DFT results

When Sr2MnMoO6 (space group I4/m) is calculated with PET-OMat-S (machine-learned potential), the volume is 13.2 Å³ per atom. As measured, Sr2MnMoO6 (P21/c) has a volume of 12.81 Å³/atom (diffraction).